Computed values

| Formula | Symmetry | Case | Theory | Result | experiment |
|---|---|---|---|---|---|
| rhombohedral Pb3ZnSTe3 | R3m | - | PBEsol | mean electron effective mass 0.43 m_e | - |
| orthorhombic SrHgGeSe4 | Ama2 | P = 3 GPa | LDA | theoretical smallest direct gap 0.947 eV | SrHgGeSe4 (Ama2) at ambient pressure: band gap 2.42 eV (powder) |